{"compound": "δ′-niobium nitride", "space_group": "P6₃/mmc", "system": "+3% (0001) biaxial strain", "method": "PET-OMat-S (machine-learned potential)", "mean atomic volume [Å3/atom]": 11.4, "expt.": "unstrained NbN (P63/mmc): volume = 10.55 Å³/atom (diffraction)"}
{"compound": "Li2InCd", "space_group": "Fm-3m", "system": "at 2 GPa", "method": "PET-OMat-S (machine-learned potential)", "mean atomic volume [Å3/atom]": 17.7}
{"compound": "W3MoS8", "space_group": "Imm2", "system": "+2% biaxial strain in the (010) plane", "method": "PET-OMat-S+D3(BJ) (machine-learned potential)", "mean atomic volume [Å3/atom]": 18.2}
{"compound": "ordered InP₀.₅Sb₀.₅", "space_group": "R3m", "method": "DFT (LDA)", "mean atomic volume [Å3/atom]": 29.2}
{"compound": "Mn₂Co₅Pt", "space_group": "P4/mmm", "method": "DFT-PBEsol", "mean atomic volume [Å3/atom]": 10.8}
{"compound": "AuCu2Ti", "space_group": "F-43m", "method": "DFT-PBE", "mean atomic volume [Å3/atom]": 14.7}
{"compound": "ScTaO₄ (scandium tantalate)", "space_group": "Pbcn", "method": "MACE-MPA-0 (machine-learned potential)", "mean atomic volume [Å3/atom]": 11.8}
{"compound": "cuprite (copper(I) oxide)", "method": "RPBE", "mean atomic volume [Å3/atom]": 13.7, "expt.": "volume = 12.97 Å³/atom (diffraction)"}
{"compound": "Ir₂Co₃Ni", "space_group": "C2/m", "system": "-1.2% strain applied along the [001] axis", "method": "SevenNet-0 (machine-learned potential)", "mean atomic volume [Å3/atom]": 12.1}
{"compound": "AlBN₂", "space_group": "P3m1", "system": "8 GPa", "method": "DFT-PBEsol", "mean atomic volume [Å3/atom]": 8.0}
{"compound": "24R-zinc sulphide", "system": "+2% strain applied along the [0001] axis", "method": "Stillinger-Weber (force field)", "mean atomic volume [Å3/atom]": 19.9, "expt.": "unstrained ZnS (4-layer polytype, P63mc): volume = 19.81 Å³/atom (diffraction)"}
{"compound": "TaMoS₄", "space_group": "Pm", "method": "optB88-vdW", "mean atomic volume [Å3/atom]": 19.0}